## Ca4CTeI2 (C2/m), (010) surface plane, 4.2 Å thick layer
GGA-PBEsol results
electron affinity: 1.6 eV

## ordered W0.5Mo0.5 (Cmmm), (100) surface plane, 6.3 Å thick layer
GGA-PBE results
DOS near EF (about ±0.2 eV): 1.262 states/eV per atom

## Sr2TiSnO6 (I4/m), (100) surface plane, 8.5 Å thick layer
PBE0 results
calculated bandgap energy: 4.6 eV

## chalcopyrite CuGaSe2
GGA-PBEsol results
cell volume per atom: 22 A^3/atom
lab value: volume = 21.76 Å³/atom (293 K, diffraction)

## ZrN (P63/mmc)
GGA-PBE results
DOS near EF (about ±0.2 eV): 0.372 states/eV per atom

## CdI2-type CoO2, nanosheet, number of layers: 2
rev-vdW-DF2 results
net spin moment: 0.3 μ_B/atom

## NiAs-type NiBi, (10-10) surface plane, 7.1 Å thick layer
GGA-PBE results
remark: doubtful: it includes the strain energy of another functional's geometry
surface energy per unit area: 0.7 J/m^2

## Sc2Ge2S5 (P-3m1), sheet, 2 layers
rev-vdW-DF2 results
energy of cleavage: 0.3 J/m^2

## Cu2O (Pn-3m), neutral H interstitial (H(i)), 24-atom supercell
GGA-PBEsol results
largest atomic shift in the host crystal: 0.294 Å

## ordered AlAs0.5P0.5 (P-4m2), neutral Li interstitial (Li(i)), supercell size: 64 atoms, reference: pure elements
PBE+D3(BJ) results
remark: doubtful: it includes the strain energy of another functional's geometry
defect formation energy: 0.0 eV

## ordered Sn0.5Si0.5O2 (Pmn21), (100) surface plane, 4.5 Å thick layer
HSE06+D3(BJ) results
remark: doubtful: the cell's symmetry or starting geometry may have kept it from a lower structure
electron affinity: 6.9 eV

## SnPbPCl (P2/m)
PET-OMAD-S (machine-learned potential) results
polycrystalline shear modulus in the Voigt-Reuss-Hill approximation: 19.24 GPa
isotropic Young's modulus in the Voigt–Reuss–Hill (VRH) scheme: 50.65 GPa
highest Gamma-point phonon wavenumber of the calculated cell: 242.6 cm⁻¹
νH: 0.316
aggregate compressional wave velocity VP: 3.388 km/s
isotropic aggregate VS: 1.756 km/s

## BaSr2P2O8 (R-3m), neutral Sr vacancy, 26-atom cell
WC results
net spin magnetisation per cell: 2 μB
highest spin magnetic moment among all atomic sites: 0.302 μB

## Al2InB3SbAs5 (Cm)
PET-OMat-S (machine-learned potential) results
K0: 75 GPa

## ordered Cd0.8Zn0.2Te (Imm2)
HSE06@PBE results
calculated bandgap energy: 1.4 eV
lab value: Cd0.8Zn0.2Te (alloy, F-43m): optical gap = 1.57 eV (300 K, transmission cut-on energy, optical transmission)

## MgHg4S5 (I-4m2), (100) surface, 8.3 Å film
GGA-PBEsol results
electron affinity: 4.7 eV